Computed values

Crystal	Space group	Case	experiment	Functional	Remark	Result
alpha-Ti	-	at 12 GPa	Ti (P63/mmc) at ambient pressure: volume = 17.66 Å³/atom (diffraction)	DFT-PBEsol	-	volume per atom 15.2 Å³ per atom
SnTe	P6$_{3}$/mmc	-	-	DFT-PBEsol	doubtful: the gap is so narrow that the bands may be inverted	m$_{e}$* 1.15 m_0